Task: estimate the DFT-LDA result for CdSb2 (P43212).
Answer: orientationally averaged effective hole mass (harmonic average) 0.345 m_0

Q: What does SevenNet-l3i5 (machine-learned potential) give for LuAl (Pm-3m)?
A: The cell volume per atom is 22 Å³/atom.

Task: estimate the r²SCAN result for VTi3Zr2C6 (P4/mmm).
Answer: unit-cell edge length a 3.161 angstrom, lattice constant c 13.23 angstrom, mass per unit volume 5.641 g/cm³ and average nearest-neighbor distance ⟨dNN⟩ 2.140 angstrom

Task: estimate the SevenNet-0 (machine-learned potential) result for Ga2BiSbO8 (Cmmm) (remark: without LO-TO splitting).
Answer: highest Γ-point phonon frequency 682 cm⁻¹

Q: What does GGA-PBEsol give for La2CSe (P63/mmc)?
A: The GH is 42.41 GPa, the Young's modulus (Voigt–Reuss–Hill average) is 108.8 GPa, the c11 is 130.8 GPa, the c12 is 58.86 GPa, the c13 is 53.74 GPa and the c33 is 157.1 GPa.

Q: What does r²SCAN give for Al2Pd (Fm-3m) (remark: without LO-TO splitting)?
A: The highest Γ-point phonon frequency is 282 cm⁻¹.

Task: estimate the r²SCAN result for ordered Hg0.25Cd0.75O (Pmmm).
Answer: cell volume per atom 13 Å³/atom

Q: What does GGA-PBEsol give for TaHf3O (Pm-3m) (uniaxial strain ∥ [110]: +4.5%)?
A: The electronic density of states near the Fermi level (within about 0.2 eV) is 0.611 states/eV per atom, the strain energy per atom is 21.08 meV per atom and the σ (uniaxial, tension positive) is 8.451 GPa.

Task: estimate the HSE result for AgScSe2 (R3m).
Answer: theoretical min. direct gap 2.446 eV

Task: estimate the r²SCAN result for YLiO2 (R-3m).
Answer: cell volume per atom 15 Å³/atom
Measurements on YLiO2 (P21/c) find a volume of 12.87 Å³/atom (diffraction).

Task: estimate the DFT-LDA result for YBa3 (P4/mmm).
Answer: electronic density of states near the Fermi level (within about 0.2 eV) 1.422 states/eV per atom

Task: estimate the DD-RSH-CAM result for TlKI2 (R3m) (uniaxial strain ∥ [11-20]: +1.5%).
Answer: theoretical min. direct gap 4.533 eV

Task: estimate the MS2 result for Zn2SeTe (P4/mmm).
Answer: ΔHf -0.2 eV atom⁻¹

Task: estimate the r²SCAN result for Cd2Cu2Ba2S5 (C2/m) (remark: without LO-TO splitting).
Answer: highest Γ-point phonon frequency 300 cm⁻¹

Q: What does HSE give for AlGaZnS2O2 (C2)?
A: The mass per unit volume is 3.689 g/cm³, the average nearest-neighbor distance ⟨dNN⟩ is 1.962 angstrom, the unit-cell edge length a is 6.768 angstrom, the unit cell dimension b is 9.302 angstrom, the lattice constant c is 4.891 angstrom and the conventional unit cell angle β is 131.0 deg.

Q: What does rVV10 give for AuTa2Si (P4/mmm)?
A: The electronic density of states near the Fermi level (within about 0.2 eV) is 0.589 states/eV per atom and the avg. Fermi velocity vF is 4.184 10⁵ m/s.

Q: What does r2SCAN+D3(BJ) give for ZrHf2S2Se4 (P3m1)?
A: The mass per unit volume is 6.274 g/cm³, the average nearest-neighbor distance ⟨dNN⟩ is 2.618 angstrom, the unit-cell edge length a is 3.723 angstrom, the lattice constant c is 18.26 angstrom and the average Hf-site bond length (6 nearest neighbors) is 2.636 angstrom.

Q: What does r2SCAN+D3(BJ) give for 1T-HfS2 (P-3m1)?
A: The frequency of the lowest Γ-point optical mode (negative values denote imaginary frequencies) is 157.9 cm⁻¹, the average κL at room temperature is 13.67 W/(m K), the lattice contribution to the thermal conductivity normal to the c axis at room temperature is 19.09 W/(m K), the c-axis phonon thermal conductivity κph at room temperature is 2.832 W/(m K) and the average κL at room temperature (isotopically pure) is 13.77 W/(m K).

Task: estimate the OFR2 result for WTi5 (Cmmm).
Answer: electronic density of states near the Fermi level (within about 0.2 eV) 1.450 states/eV per atom

Q: What does r2SCAN+D4 give for AuNCO (Cmcm)?
A: The static dielectric constant is 7.

Task: estimate the rev-vdW-DF2 result for TiHf2S2Se4 (P3m1) (-4.5% biaxial strain parallel to (0001)).
Answer: theoretical energy band gap 0.0 eV

Task: estimate the SevenNet-0 (machine-learned potential) result for RhRu5MoW (Amm2).
Answer: GH 63.72 GPa, Young's modulus (Voigt–Reuss–Hill average) 178.7 GPa, Voigt-Reuss-Hill Poisson ratio ν_VRH 0.402, longitudinal acoustic velocity (polycrystalline average) 5.523 km s⁻¹, transverse acoustic velocity vT in polycrystalline form 2.232 km s⁻¹ and Debye characteristic temperature from elastic data 309.2 K

Q: What does MACE-MPA-0 (machine-learned potential) give for Ga5Al2SbAs6 (R3m) (+3% uniaxial strain along [11-20])?
A: The frequency of the lowest Γ-point optical mode (negative values denote imaginary frequencies) is 28.90 cm⁻¹.

Task: estimate the PET-OMat-S (machine-learned potential) result for SrLi2Se2 (P-3m1) (remark: without LO-TO splitting).
Answer: highest Γ-point phonon frequency 344 cm⁻¹

Q: What does PET-OMAD-S (machine-learned potential) give for ordered In0.5Ga0.25Al0.25N (P3m1) (remark: without LO-TO splitting)?
A: The highest Γ-point phonon frequency is 740 cm⁻¹.

Task: estimate the HSE result for Au2Al2SeS3 (C2).
Answer: theoretical min. direct gap 2.590 eV

Q: What does GGA-PBEsol give for ordered Mg0.25Cd0.5Zn0.25 (Fm-3m) (remark: without LO-TO splitting)?
A: The highest Γ-point phonon frequency is 201 cm⁻¹.

Q: What does HSE06+D3 give for ordered BCl1.5I1.5 (Pm) (under 1.5 GPa pressure)?
A: The cell volume per atom is 30 Å³/atom.

Task: estimate the DFT-LDA result for MgBiO3 (R-3) (+1% biaxial strain in the (10-10) plane).
Answer: theoretical min. direct gap 0.721 eV

Task: estimate the r²SCAN result for PbSn2Ca3Te6 (C2/m) (+0.5% biaxial strain parallel to (001)).
Answer: frequency of the lowest Γ-point optical mode (negative values denote imaginary frequencies) -41.96 cm⁻¹

Q: What does GW (G0W0@r2SCAN) give for Hg2Mg4SeTe5 (P3m1) (-0.8% uniaxial strain along [11-20])?
A: The theoretical energy band gap is 0.8 eV.

Q: What does r²SCAN give for HgNiYGe2 (I-4m2) (+2.25% biaxial strain parallel to (001))?
A: The electronic density of states near the Fermi level (within about 0.2 eV) is 0.271 states/eV per atom, the strain energy per atom is 7.423 meV per atom and the avg. in-plane stress (+ = tension) is 2.652 GPa.